First-principles data

Crystal; Symmetry; Case; experiment; Theory; Remark; Result
Bi5La3O12; #217; -; -; a fit to the RPA's screening (on r2SCAN's bands); -; screening wavenumber 1.27 Å⁻¹
LuNbO6Yb2; #14; -; -; DFT (r2SCAN); -; "rigidity modulus 78 GPa; elastic modulus (E) 204 GPa"
O2SbTl; #15; -; -; DFT (r2SCAN); -; E_form -1.19 eV/atom
AgGe4Lu7O20; #1; -; -; DFT (r2SCAN); -; "density ρ 7.55 g/cm^3; formation energy with respect to competing phases 63 meV per atom; E_coh 6.10 eV/atom"
KTl3Cr2V2F12; P-4m2; -; -; DFT (r2SCAN); -; "maximum on-site magnetic moment 3.06 Bohr magnetons; magnetic polarization J 0.00 T; energy advantage of parallel spin alignment over the best alternative arrangement -30 meV per magnetic atom"
Mg7O40RhSn15Tl; #6; -; -; DFT (r2SCAN); -; E_form -1.96 eV/atom
Ga3Mg3N5; #10; -; -; the study of doping limits (r2SCAN, against HSE06's band edges); -; "p-type pinning level E_pin − E_VBM 1.41 eV; EC − EF at the n-type doping limit 0.73 eV; doping limit (lesser of n-type and p-type) 0.73 eV"
Cs4Bi2O5; P21/m; -; -; hybrid DFT (HSE06); -; calculated smallest direct gap 3.32 eV
BaRh2Sb2; I4/mmm; -; -; r2SCAN+rVV10; -; atomic volume 24.5 Å³ per atom
NiAs-type magnesium telluride; #194; -; MgTe (F-43m): band gap = 3.5 eV (quoted in the Experimental column of Table 1); evGW0 from r2SCAN; -; lowest direct quasiparticle bandgap at the evGW₀ level 3.49 eV
nickel germanate; #62; -; -; r2SCAN+U; -; atomic volume 10.7 Å³ per atom
Ga2Mg3PbPt6; #139; -; -; DFT (r2SCAN); -; E_form -0.73 eV/atom
Al5As3S3; #4; -; -; r2SCAN+rVV10; -; "rigidity modulus 33 GPa; elastic modulus (E) 82 GPa"
Ca4Ni18Sr; #160; -; -; DFT (r2SCAN); -; "area-weighted mean surface energy from the Wulff construction 0.59 J m-2; largest {hkl} Wulff area fraction 74 %; Wulff shape flatness 5.04; crystal elongation from the Wulff construction 1; Wulff shape sphericity Ψ 0.60; energy of formation of a 5 nm nanocrystal 0.074 eV/atom"
As7BiCu24S32; #111; -; -; HSEsol; -; magnetic moment 0.00 μB per atom
BiGaS3; #164; -; -; hybrid DFT (HSE06); -; calculated band-gap energy 1.01 eV
O11Ta2Te2; #14; -; -; DFT (r2SCAN); -; atomic volume 11.8 Å³ per atom
defect chalcopyrite zinc indium telluride; -; -; -; DD-RSH-CAM with spin-orbit coupling; -; calculated Eg^dir − Eg (DD-RSH-CAM) 0.00 eV
Ce9Cu2O20; #88; -; -; r2SCAN+U; -; E_form -3.39 eV/atom
MgPb2Se3; #62; -; -; r2SCAN+rVV10; -; E_form -0.84 eV/atom
ordered Sr0.75Ca0.25O2; #140; -; -; hybrid DFT (HSE06); -; "calculated smallest direct gap 4.85 eV; calculated band gap including spin-orbit coupling 4.84 eV"
ordered Ga0.5Al1.5O3; #146; neutral V_O defect, under oxygen-rich conditions; -; DFT (r2SCAN); -; energy of formation 6.04 eV
CdBeS2; I-42d; (102) surface; -; r2SCAN+rVV10; -; ionisation energy 6.52 eV
anti-Ruddlesden-Popper OP2Sr4; #139; -; -; the study of doping limits (r2SCAN+rVV10, against HSE06's band edges); -; EC − EF at the n-type doping limit -0.44 eV
Y4ZrNi25; Cmmm; -; -; DFT (r2SCAN); -; "density ρ 8.09 g/cm^3; formation energy with respect to competing phases 7 meV per atom; E_coh 4.90 eV/atom; DOS(EF) 0.71 per eV per atom"
R-Nb2O5; C2/m; -; "Nb2O5 (P2/m): shear modulus = 58.5 GPa (polycrystal, 295 K, sonic resonance); Nb2O5 (phase not stated): Young's modulus = 180 GPa (298 K)"; DFT (r2SCAN); -; "rigidity modulus 55 GPa; elastic modulus (E) 149 GPa"
NaCl-type strontium oxide; -; N_O defect; -; the study of a defect (r2SCAN, against HSE06's band edges); -; E_form (mid-gap Fermi level, growth conditions favoring the defect) 1.06 eV
Cu2Sc2O5; Pna21; -; -; r2SCAN+U; -; "rigidity modulus 69 GPa; elastic modulus (E) 182 GPa"
SSc3Se; #129; -; -; r2SCAN+D4; the magnetic order is undecided; "maximum on-site magnetic moment 0.20 Bohr magnetons; magnetic polarization J 0.00 T; absolute DOS spin polarization at EF 0.00 %; energy advantage of parallel spin alignment over the best alternative arrangement -4 meV per magnetic atom"
BLa2Pd6; #166; (20-25) surface; -; DFT (r2SCAN); -; surface energy γ 1.26 J m-2
AlKTe2; #15; -; -; r2SCAN+rVV10; -; atomic volume 35.1 Å³ per atom
NaSr7Ir4Ta4O24; P1; (11-1) surface; -; DFT (r2SCAN); -; surface energy γ 1.47 J m-2